{"formula": "AgCrNi2", "sg": "#123", "case": "at a pressure of 5 GPa", "xc": "PBEsol", "average DOS within approximately ±0.2 eV of the Fermi level [states/eV per atom]": 0.848, "average band velocity magnitude at E_F [10⁵ m/s]": 3.446}
{"formula": "HfN2Ti3Zr4", "sg": "#69", "xc": "PBEsol", "average DOS within approximately ±0.2 eV of the Fermi level [states/eV per atom]": 0.920}
{"formula": "Sn3Te", "sg": "P4/mmm", "xc": "WC", "remark": "doubtful", "average DOS within approximately ±0.2 eV of the Fermi level [states/eV per atom]": 0.503, "average band velocity magnitude at E_F [10⁵ m/s]": 7.735}
{"formula": "CuHfPdPt", "sg": "#119", "case": "(001) in-plane biaxial strain of +2.4%, no out-of-plane cell relaxation", "xc": "AM05", "average DOS within approximately ±0.2 eV of the Fermi level [states/eV per atom]": 0.380, "average band velocity magnitude at E_F [10⁵ m/s]": 5.406, "E_strain [meV/atom]": 21.81, "mean in-plane normal stress in the tension-positive convention [GPa]": 9.310}
{"formula": "Al2InSn", "sg": "#225", "xc": "LAK", "remark": "doubtful", "average DOS within approximately ±0.2 eV of the Fermi level [states/eV per atom]": 0.412, "average band velocity magnitude at E_F [10⁵ m/s]": 13.55}
{"formula": "MoPt", "sg": "#51", "xc": "LDA (VWN)", "average DOS within approximately ±0.2 eV of the Fermi level [states/eV per atom]": 0.740, "average band velocity magnitude at E_F [10⁵ m/s]": 3.689}
{"formula": "Fe4V", "sg": "#139", "xc": "r2SCAN", "remark": "doubtful", "average DOS within approximately ±0.2 eV of the Fermi level [states/eV per atom]": 0.503, "spin polarisation near the Fermi level [%]": -12.05, "maximum spin magnetic moment on a single atom [μ_B]": 2.761}
{"formula": "PtSi (platinum monosilicide)", "sg": "#63", "xc": "PBEsol", "average DOS within approximately ±0.2 eV of the Fermi level [states/eV per atom]": 0.258, "average band velocity magnitude at E_F [10⁵ m/s]": 4.699, "Drude ħω_p (rms average over x, y and z) [eV]": 3.497, "ρ_0λ averaged over transport directions [10⁻¹⁶ Ω m²]": 29.56, "experiment": "PtSi (Pnma): plasma energy = 3.69 eV (film, IR ellipsometry)"}